When CaYB2S6 (R-3) is calculated with CHGNet 0.3.0 (machine-learned potential), the volume is 22.9 Å³ per atom. Experimentally, unstrained MgWO4 (P2/c) has a volume of 10.98 Å³/atom (diffraction). When wolframite-type MgWO4 (P2/c) (-0.5% uniaxial strain along [010]) is calculated with r2SCAN, the volume is 10.9 Å³ per atom. We ran SevenNet-l3i5 (machine-learned potential) on MnPt2PdCo2 (P4mm) and found that its lowest optical phonon at the zone centre (negative if imaginary) is 58.30 cm⁻¹. We ran PBEsol on LaAlSe2 (Cm) and found that its volume is 23.9 Å³ per atom. Experimentally, unstrained FePt2Ni (ferronickelplatinum, P4/mmm) has a = 3.871, c = 3.635 Å and a density of 15.39 g/cm³. When FePt2Ni (P4/mmm) (biaxial ε∥ = +0.75%, (001) plane) is calculated with r2SCAN, the lattice constant a is 3.883 Å, the lattice constant c is 3.609 Å, the density is 15.40 g/cm³, the mean distance to the nearest neighbour is 2.651 Å, the shortest distance from Ni to its first shell of neighbours is 2.651 Å and the longest distance from Ni to its first shell of neighbours is 2.746 Å. We ran HSE06 on PbZn5Se4Te2 (P3m1) (constrained to the PbCd5Se4Te2 lattice) (remark: doubtful: a control may not isolate what it is meant to, or may not be quite as described) and found that its calculated smallest direct gap is 0.377 eV. We ran PBEsol on Ag2CuS2 (P21/c) and found that its density of states within about 0.2 eV of the Fermi level is 0.380 states/eV per atom. We ran LDA on Ga6Al2Se5S3 (P3m1) (under an applied pressure of 4 GPa) and found that its calculated band gap is 0.58 eV. When IrCuO4 (I4_1md) is calculated with PBEsol, the formation energy is -0.70 eV per atom. We ran PBEsol on Sn4HgSeTe4 (I4mm) (+1.5% shear strain between [110] and [001]) and found that its density of states within about 0.2 eV of the Fermi level is 0.292 states/eV per atom, its energy relative to the unstrained cell is -0.488 meV/atom and its shear stress is 0.010 GPa. When MnIrO4 (P2/m) is calculated with HSE06+D3(BJ) (remark: doubtful), the net magnetic moment is 0.33 μB per atom. We ran r2SCAN on InPbIO6 (P312) and found that its bulk modulus is 95 GPa. When ZrNb2Si2C5 (P3m1) (P3m1 site ordering, fraction of unlike pairs = 10%) is calculated with r2SCAN, the density is 4.991 g/cm³, the mean distance to the nearest neighbour is 1.992 Å, the lattice constant a is 3.294 Å and the lattice constant c is 27.84 Å. We ran TASK on COSe (R3m) (biaxial ε∥ = +4.5%, (10-10) plane) (remark: doubtful) and found that its hole mass (harmonic mean over directions) is 3.426 m_e. When 1T-ZrTe2 (P-3m1) (-1.6% uniaxial strain along [1-100]) is calculated with rev-vdW-DF2, the volume is 29.6 Å³ per atom. When Y2AgZn4Ga3 (P-4m2) is calculated with r2SCAN, the volume is 18.2 Å³ per atom. Measurements on unstrained MnTe (NiAs type, P63/mmc) find an ordered moment of 5 μB (for Mn). When MnTe (P6_3/mmc) (biaxial ε∥ = +2%, (0001) plane) is calculated with HSE06, the largest spin moment on one atom is 4.334 μB. We ran r2SCAN+D3(BJ) on ZrSnSSe3 (Cm) and found that its volume is 25.5 Å³ per atom. When LuInC3N6 (R3) is calculated with DD-RSH-CAM, the onset of strong absorption (10 per μm) is 5.822 eV, the reflectance at 589 nm is 9.375 %, the refractive index at 589 nm is 1.883, the extinction coefficient at 589 nm is 0.000, the refractive index at 193 nm is 2.416 and the extinction coefficient at 193 nm is 0.544. When V2CoNi2Si4 (P3m1) is calculated with LDA, the formation energy is -0.28 eV per atom. We ran LAK on SrMnO3 (R-3c) (remark: not the ground state) and found that its formation energy is -2.60 eV per atom. We ran HSE06+D3(BJ) on Tl3Ga3Se4Te2 (Cm) and found that its calculated band gap is 0.26 eV. When C8H4N2 (P2_1/c) (under an applied pressure of 3 GPa) is calculated with HSE06+D3, the calculated smallest direct gap is 3.857 eV. Experiment gives Se (trigonal, P3121) at ambient pressure a hole mass of 1.4 m_e (density-of-states). When rhombohedral Se (R-3) (under an applied pressure of 4.5 GPa) is calculated with LDA (remark: doubtful), the hole mass (harmonic mean over directions) is 2.471 m_e.